Benchmark for Nd2(C2H10N2)(SO4)4 (P-1)

Volume: expt.: 10.55 Å³/atom (293 K, diffraction) | calculated: r²SCAN+rVV10 10.23 Å³/atom; r²SCAN+D4 10.3 Å³/atom